According to r²SCAN, chalcopyrite MgSiN2 in I-42d has an atomic volume of 10.5 Å^3/atom. According to PET-OMat-S (machine-learned potential), rhombohedral LaGaO3 in R-3c (at 5 GPa) has an atomic volume of 11.8 Å^3/atom. As measured, LaGaO3 (R-3c) at ambient pressure has a volume of 11.91 Å³/atom (diffraction). At the PET-MAD-S 1.6 (machine-learned potential) level, trigonal ZrLaSbO6 in #149 shows an atomic volume of 14.5 Å^3/atom. At the HSE06 level, orthorhombic PbSn4S2Se3 in #44 shows an atomic volume of 27.2 Å^3/atom.